First-principles data

CsLiNb$_2$S$_6$ in No. 155 by MACE-MPA-0 (machine-learned potential) → E$_{form}$ -0.81 eV per atom
Sb$_2$Ge$_2$Se$_2$S$_3$ in No. 156 by rev-vdW-DF2 (remark: doubtful: the result may have an error that comes from the set-up or the analysis) → average distance from the Sb site to its first coordination shell 2.795 angstrom
Ge$_4$SSe$_3$ in No. 123 by PET-MAD-S 1.6 (machine-learned potential) (remark: without LO-TO splitting) → highest-frequency Γ mode without LO–TO splitting 192 cm-1
CdZnS$_2$ in No. 156, (0001) biaxial strain, ε = +1% by PET-OMat-S (machine-learned potential) → energy difference ΔE with respect to the unstrained lattice 1.511 meV atom⁻¹, avg. in-plane stress (+ = tension) 1.032 GPa
Ni$_2$GeSi in No. 26, (001) biaxial strain, ε = +3% by DFT (LDA) → computed energy gap 0.00 eV
YTaO$_4$ in No. 115 by DFT (r2SCAN) → cell volume per atom 11.4 Å³/atom; vs observed: YTaO4 (P2/c): volume 12.25 Å³/atom (diffraction)
Sc$_2$InAlN$_4$ in No. 166, uniaxial strain ε = -2% along [0001] by DFT (PBEsol) → computed energy gap 1.27 eV
PbSi$_5$N$_8$ in No. 6 by DFT (PBE) → conduction-band effective mass 0.56 mₑ